Computed values

| crystal | symmetry | case | theory | theoretical band gap [eV] | expt. |
|---|---|---|---|---|---|
| YLuAl2O6 | P-3m1 | - | HSE06@PBE | 5.35 | - |
| wurtzite CdTe | P63mc | - | HSE06@PBE | 1.45 | CdTe (P63mc): band gap 1.47 eV (film, UV-Vis absorption) |
| ordered AlAs0.5Sb0.5 | P-4m2 | - | GW (G0W0 from PBE) | 1.39 | - |
| W3MoS2Se6 | P3m1 | - | DFT-PBEsol | 0.50 | - |
| Co3ZnF8 | P2/m | uniaxial strain ε = +3% along [010] | DFT-PBEsol | 0.23 | - |
| ordered NiGe0.5Si0.5 | P2_1/m | +1% biaxial strain parallel to (001) | DFT (LDA) | 0.00 | - |
| In3SbSeTe5 | Cm | - | DFT (LDA) | 0.00 | - |
| WReSe4 | P-6m2 | under 3 GPa pressure | DFT-PBEsol | 0.00 | - |